DFT results

r2SCAN run on β-Sn in I4_1/amd, No. 141, uniaxial [001] strain of +2.4% finished: unit-cell edge length a = 5.828 angstrom, lattice parameter c = 3.292 angstrom, D_calc = 7.051 g/cm^3, mean nearest-neighbour distance = 3.028 angstrom, min. Sn–1NN distance = 3.028 angstrom, maximum distance from Sn to its first-shell neighbors = 3.292 angstrom; vs experiment: unstrained Sn (beta, tetragonal, I41/amd): a = 5.831, c = 3.182 Å; unstrained Sn (white tin (β, body-centred tetragonal), I41/amd): density 7.3 g/cm³
PBEsol run on beta-brass (CuZn) in Pm-3m, -1.5% biaxial strain in the (111) plane finished: unit-cell edge length a = 2.893 angstrom, D_calc = 8.843 g/cm^3, mean nearest-neighbour distance = 2.492 angstrom, min. Cu–1NN distance = 2.492 angstrom, maximum distance from Cu to its first-shell neighbors = 2.546 angstrom, strain component in the direction normal to (111) = 0.921 %; vs experiment: unstrained CuZn (zhanghengite, Pm-3m): density 8.32 g/cm³ (calculated from X-ray cell); unstrained CuZn (β', B2, Pm-3m): a = 2.94 Å (phase below 450 °C)
PBEsol run on monoclinic BiBaO3 in C2/m, No. 12 finished: unit-cell edge length a = 10.59 angstrom, unit-cell parameter b = 6.126 angstrom, lattice parameter c = 6.188 angstrom, D_calc = 7.992 g/cm^3, mean nearest-neighbour distance = 2.257 angstrom, β angle of the conventional unit cell = 125.3 deg; vs experiment: a = 4.354 Å (perovskite, pseudo-cubic cell parameter of monoclinic crystal, powder x-ray diffraction, on the paper's own axes); BiBaO3 (orthorhombic): density 7.88 g/cm³
r2SCAN run on TiTa5NiPt in Pmm2 finished: unit-cell edge length a = 5.102 angstrom, unit-cell parameter b = 5.117 angstrom, lattice parameter c = 5.056 angstrom, D_calc = 15.18 g/cm^3, mean nearest-neighbour distance = 2.601 angstrom
HSE06 run on GeSe2 in I-42d, No. 122, at 4 GPa finished: unit-cell edge length a = 5.415 angstrom, lattice parameter c = 9.923 angstrom, D_calc = 5.264 g/cm^3, mean nearest-neighbour distance = 2.347 angstrom, min. Se–1NN distance = 2.347 angstrom, maximum distance from Se to its first-shell neighbors = 2.347 angstrom; vs experiment: GeSe2 (I-42d) at ambient pressure: a = 5.731, c = 9.691 Å (powder X-ray diffraction); GeSe2 (layered, α-GeS2 type, P21/c) at ambient pressure: density 4.39 g/cm³
r2SCAN run on AgCrZr2 in P4/mmm, No. 123, (001)-plane biaxial strain: +2% finished: unit-cell edge length a = 3.288 angstrom, lattice parameter c = 6.912 angstrom, D_calc = 7.608 g/cm^3, mean nearest-neighbour distance = 2.839 angstrom, min. Cr–1NN distance = 2.776 angstrom, maximum distance from Cr to its first-shell neighbors = 2.776 angstrom
r2SCAN+rVV10 run on C9Fe3O9Te2 in P-1, No. 2, at 0.5 GPa finished: unit-cell edge length a = 6.751 angstrom, unit-cell parameter b = 9.068 angstrom, lattice parameter c = 12.74 angstrom, D_calc = 3.102 g/cm^3, mean nearest-neighbour distance = 1.344 angstrom, min. Fe–1NN distance = 1.732 angstrom; vs experiment: C9Fe3O9Te2 (P-1): a = 6.947 Å (crystal structure determination, on the paper's own axes)
PBEsol run on NiPtCo4Fe4 in Amm2, No. 38, uniaxial [001] strain of -3% finished: unit-cell edge length a = 3.561 angstrom, unit-cell parameter b = 3.613 angstrom, lattice parameter c = 17.33 angstrom, D_calc = 10.62 g/cm^3, mean nearest-neighbour distance = 2.462 angstrom, min. Fe–1NN distance = 2.428 angstrom
HSE06 run on Zn3STe2 in P3m1, No. 156, uniaxial [1-100] strain of -0.5% finished: unit-cell edge length a = 4.163 angstrom, lattice parameter c = 20.57 angstrom, D_calc = 5.182 g/cm^3, mean nearest-neighbour distance = 2.498 angstrom, min. S–1NN distance = 2.346 angstrom, maximum distance from S to its first-shell neighbors = 2.493 angstrom
HSE06 run on β-MoMgO4, (001)-plane biaxial strain: -0.75% finished: unit-cell edge length a = 10.22 angstrom, unit-cell parameter b = 9.229 angstrom, lattice parameter c = 7.061 angstrom, D_calc = 3.839 g/cm^3, mean nearest-neighbour distance = 1.798 angstrom, min. Mg–1NN distance = 2.028 angstrom
r2SCAN run on Pd2AgCo3Sb6 in R-3, No. 148 finished: unit-cell edge length a = 6.941 angstrom, lattice parameter c = 16.32 angstrom, D_calc = 8.986 g/cm^3, mean nearest-neighbour distance = 2.596 angstrom
r2SCAN run on Co2Cr in Cmcm, No. 63, (001)-plane biaxial strain: -2% finished: unit-cell edge length a = 2.408 angstrom, unit-cell parameter b = 12.53 angstrom, lattice parameter c = 3.978 angstrom, D_calc = 9.401 g/cm^3, mean nearest-neighbour distance = 2.406 angstrom, min. Cr–1NN distance = 2.404 angstrom
r2SCAN run on Ca2NiO4 in I4/mmm, spins alternating (001) planes finished: unit-cell edge length a = 3.692 angstrom, lattice parameter c = 11.69 angstrom, D_calc = 4.228 g/cm^3, mean nearest-neighbour distance = 1.987 angstrom
PBEsol run on Ge2N2O in Imm2, No. 44, (100)-plane biaxial strain: +1% finished: unit-cell edge length a = 3.066 angstrom, unit-cell parameter b = 9.324 angstrom, lattice parameter c = 4.927 angstrom, D_calc = 4.463 g/cm^3, mean nearest-neighbour distance = 1.795 angstrom, min. O–1NN distance = 1.770 angstrom
r2SCAN run on Y3Mg2 in P4/mmm, No. 123, at 1.5 GPa finished: unit-cell edge length a = 3.722 angstrom, lattice parameter c = 20.21 angstrom, D_calc = 3.741 g/cm^3, mean nearest-neighbour distance = 3.289 angstrom, min. Mg–1NN distance = 3.254 angstrom, maximum distance from Mg to its first-shell neighbors = 3.268 angstrom
PBEsol run on Cr2Hf3C2N3 in R3m, No. 160 finished: unit-cell edge length a = 3.145 angstrom, lattice parameter c = 36.58 angstrom, D_calc = 11.21 g/cm^3, mean nearest-neighbour distance = 2.158 angstrom
r2SCAN run on WGeO4 in P4/mmm, No. 123 finished: unit-cell edge length a = 3.429 angstrom, lattice parameter c = 4.913 angstrom, D_calc = 9.212 g/cm^3, mean nearest-neighbour distance = 2.100 angstrom, min. W–1NN distance = 2.095 angstrom, maximum distance from W to its first-shell neighbors = 2.095 angstrom
HSE06+D3 run on HgI in I4/mmm, No. 139 finished: unit-cell edge length a = 5.048 angstrom, lattice parameter c = 11.70 angstrom, D_calc = 7.296 g/cm^3, mean nearest-neighbour distance = 2.679 angstrom, min. Hg–1NN distance = 2.624 angstrom, maximum distance from Hg to its first-shell neighbors = 2.733 angstrom; vs experiment: a = 4.897, c = 11.649 Å (single crystal, 150 K, single-crystal X-ray diffraction), density 7.7 g/cm³ (tetragonal, 298 K)
r2SCAN run on MgTe in P63/mmc, at 4 GPa finished: unit-cell edge length a = 4.744 angstrom, lattice parameter c = 5.986 angstrom, D_calc = 4.325 g/cm^3, mean nearest-neighbour distance = 2.739 angstrom, avg. NN distance at the Mg site (3 neighbors) = 2.739 angstrom; vs experiment: MgTe (phase not stated) at ambient pressure: density 3.86 g/cm³ (hexagonal)
r2SCAN run on NiPtCoSi3 in Pmm2, No. 25, (100)-plane biaxial strain: +1% finished: unit-cell edge length a = 3.661 angstrom, unit-cell parameter b = 3.834 angstrom, lattice parameter c = 5.786 angstrom, D_calc = 8.118 g/cm^3, mean nearest-neighbour distance = 2.322 angstrom, min. Ni–1NN distance = 2.274 angstrom
r2SCAN run on Pd7V in I4/mmm, No. 139, (110)-plane biaxial strain: +1% finished: unit-cell edge length a = 3.914 angstrom, lattice parameter c = 15.50 angstrom, D_calc = 11.13 g/cm^3, mean nearest-neighbour distance = 2.700 angstrom, min. V–1NN distance = 2.686 angstrom, maximum distance from V to its first-shell neighbors = 2.793 angstrom
r2SCAN+D3(BJ) run on C6H4ClNO in P21, at 0.5 GPa finished: unit-cell edge length a = 6.609 angstrom, unit-cell parameter b = 3.785 angstrom, lattice parameter c = 11.47 angstrom, D_calc = 1.688 g/cm^3, mean nearest-neighbour distance = 1.200 angstrom, min. H–1NN distance = 1.079 angstrom
HSE06 run on HfSiO4 in Cmmm, No. 65, (010)-plane biaxial strain: -2.4% finished: unit-cell edge length a = 6.145 angstrom, unit-cell parameter b = 6.518 angstrom, lattice parameter c = 2.875 angstrom, D_calc = 7.805 g/cm^3, mean nearest-neighbour distance = 1.800 angstrom, min. Hf–1NN distance = 1.984 angstrom; vs experiment: unstrained HfSiO4 (phase not stated): density 6.97 g/cm³
HSE06+D3 run on SeO2 in Pmc2_1, No. 26, (010)-plane biaxial strain: -1% finished: unit-cell edge length a = 5.020 angstrom, unit-cell parameter b = 4.529 angstrom, D_calc = 4.197 g/cm^3, mean nearest-neighbour distance = 1.675 angstrom, min. O–1NN distance = 1.618 angstrom, maximum distance from O to its first-shell neighbors = 1.788 angstrom; vs experiment: unstrained SeO2 (selenolite, P42/mbc): density 4.162 g/cm³
r2SCAN run on MnCo3Pt2Ni2 in P-4m2, at 4 GPa finished: unit-cell edge length a = 3.654 angstrom, lattice parameter c = 7.269 angstrom, D_calc = 12.65 g/cm^3, mean nearest-neighbour distance = 2.541 angstrom, min. Co–1NN distance = 2.516 angstrom, maximum distance from Co to its first-shell neighbors = 2.639 angstrom
r2SCAN run on α-SnS, (001)-plane biaxial strain: -1.6% finished: unit-cell edge length a = 11.20 angstrom, unit-cell parameter b = 3.895 angstrom, lattice parameter c = 4.654 angstrom, D_calc = 4.930 g/cm^3, mean nearest-neighbour distance = 2.626 angstrom, min. Sn–1NN distance = 2.626 angstrom; vs experiment: SnS (orthorhombic, Pnma): a = 4.329 Å (a, setting, XRD, on the paper's own axes); unstrained SnS (herzenbergite, Pnma): density 5.22 g/cm³
r2SCAN+rVV10 run on C2H8ZnN2O4Te2 in P2_1/c, No. 14, at 8 GPa finished: unit-cell edge length a = 7.216 angstrom, unit-cell parameter b = 9.411 angstrom, lattice parameter c = 6.024 angstrom, D_calc = 3.715 g/cm^3, mean nearest-neighbour distance = 1.175 angstrom, avg. NN distance at the Zn site (6 neighbors) = 2.077 angstrom
PBEsol run on CuUBa2O6 in I4/m, No. 87 finished: unit-cell edge length a = 5.697 angstrom, lattice parameter c = 8.963 angstrom, D_calc = 7.674 g/cm^3, mean nearest-neighbour distance = 2.161 angstrom
r2SCAN run on Hg4CdZnS2Se4 in Cm, No. 8 finished: unit-cell edge length a = 7.337 angstrom, unit-cell parameter b = 12.75 angstrom, lattice parameter c = 6.931 angstrom, D_calc = 6.965 g/cm^3, mean nearest-neighbour distance = 2.512 angstrom, β angle of the conventional unit cell = 90.14 deg
PBEsol run on SnAuCu2 in R3m, No. 160, at 2.5 GPa finished: unit-cell edge length a = 4.399 angstrom, lattice parameter c = 21.98 angstrom, D_calc = 11.98 g/cm^3, mean nearest-neighbour distance = 2.591 angstrom, average distance from the Au site to its first coordination shell = 2.888 angstrom
r2SCAN run on Ti2YS4I in P4/mmm, No. 123, (001)-plane biaxial strain: -1% finished: unit-cell edge length a = 4.644 angstrom, lattice parameter c = 9.445 angstrom, D_calc = 3.585 g/cm^3, mean nearest-neighbour distance = 2.457 angstrom, min. I–1NN distance = 2.750 angstrom, maximum distance from I to its first-shell neighbors = 2.750 angstrom
r2SCAN run on ScSiGeTaO8 in I-4m2, No. 119, (001)-plane biaxial strain: +0.8% finished: unit-cell edge length a = 6.608 angstrom, lattice parameter c = 6.023 angstrom, D_calc = 5.740 g/cm^3, mean nearest-neighbour distance = 1.752 angstrom, min. Ge–1NN distance = 1.737 angstrom, maximum distance from Ge to its first-shell neighbors = 1.737 angstrom